DFT results

Ag3Zn3Ga2 [Pmm2, No. 25]
functional: DFT (PBE)
volume: 16.7 Å³/atom

rutile tin dioxide
functional: rigid-ion Morse (force field)
volume: 12.0 Å³/atom
observed: volume 11.92 Å³/atom (diffraction)

TaV2MoO6 [R3, No. 146]
functional: DFT (LDA)
volume: 10.0 Å³/atom

fluorite-type platinum dialuminide [Fm-3m, No. 225]
functional: DFT (r2SCAN)
volume: 17.1 Å³/atom
observed: volume 17.20 Å³/atom (diffraction)

TaNb3As2P2 [Pmm2]
functional: DFT (PBEsol)
volume: 16.3 Å³/atom

Al3BiAsSb [P3m1]
functional: PET-OMat-S (machine-learned potential)
volume: 28.9 Å³/atom

hexagonal Pd2Ge [P-62m]
functional: PET-OMAD-S (machine-learned potential)
volume: 14.7 Å³/atom

PtMoSe4 [P2/m], at 1 GPa
functional: GFN1-xTB (tight binding)
volume: 19.8 Å³/atom

NiSbTe4 [P2/m, No. 10]
functional: DFT (LDA)
volume: 26.0 Å³/atom

Nb2WMo [Cmm2, No. 35], [100] axis strained uniaxially by +1.6%
functional: PET-MAD-S 1.6 (machine-learned potential)
volume: 17.1 Å³/atom

NaS [Fm-3m]
functional: DFT (PBEsol)
volume: 21.9 Å³/atom
observed: NaS (R-3m): volume 26.23 Å³/atom (diffraction)

Ta2WMoP4 [Pmm2, No. 25], [100] axis strained uniaxially by +1%
functional: PET-OMAD-S (machine-learned potential)
volume: 14.8 Å³/atom

PbSi4CGe4 [Cm, No. 8]
functional: DFT (PBEsol)
volume: 20.1 Å³/atom

Ru (ruthenium) [Fm-3m, No. 225]
functional: DFT (PBE)
volume: 13.9 Å³/atom
observed: Ru (P63/mmc): volume 13.55 Å³/atom (diffraction)

SnPbSTe [Pmn21]
functional: DFT (LDA)
volume: 27.5 Å³/atom

Sc2Zn2CP2 [P-6m2, No. 187], -3.6% (0001) biaxial strain
functional: PET-MAD-S 1.6 (machine-learned potential)
volume: 15.9 Å³/atom

Sc5Al2N7 [R-3m, No. 166]
functional: DFT (PBE)
volume: 10.7 Å³/atom

Zn2STe [Cm, No. 8]
functional: SevenNet-0 (machine-learned potential)
volume: 24.7 Å³/atom

HgIn [R-3m, No. 166], -2.25% (0001) biaxial strain
functional: DFT (PBE)
volume: 27.0 Å³/atom
observed: unstrained HgIn (R-3m): volume 24.25 Å³/atom (diffraction)

MgB2Br8 [P-3m1], at 8 GPa
functional: PBE+D3(BJ)
volume: 21.0 Å³/atom

TiOHCl [Pmm2]
functional: MACE-MPA-0 (machine-learned potential)
volume: 12.8 Å³/atom

GdCoB4 [Pbam, No. 55]
functional: PBE+U
volume: 9.7 Å³/atom

CoNi3Si4 [R3, No. 146]
functional: BLYP
volume: 11.9 Å³/atom

Ni2Cu3 [C2/m, No. 12], -1.5% (001) biaxial strain
functional: DFT (PBEsol)
volume: 10.7 Å³/atom

Na6S5O [P31m, No. 157]
functional: DFT (r2SCAN)
volume: 21.0 Å³/atom

Ti3Co3GeSi2 [P-6]
functional: DFT (LDA)
volume: 12.5 Å³/atom

PbLa2Cu2O6 [I4/mmm]
functional: DFT (PBE)
volume: 14.0 Å³/atom

K3V2F9 [P-62c, No. 190]
functional: PBE+U
volume: 16.4 Å³/atom

In4Te2SeS [P3m1, No. 156]
functional: DFT (LDA)
volume: 30.6 Å³/atom

HfN (hafnium nitride) [P6_3/mmc, No. 194]
functional: DFT (PBEsol)
volume: 11.4 Å³/atom
observed: HfN (Fm-3m): volume 11.53 Å³/atom (diffraction)

MnCl2 (manganese(II) chloride) [C2/m, No. 12]
functional: rev-vdW-DF2
volume: 22.2 Å³/atom

YScIn2N4 [Cm, No. 8]
functional: SevenNet-0 (machine-learned potential)
volume: 13.1 Å³/atom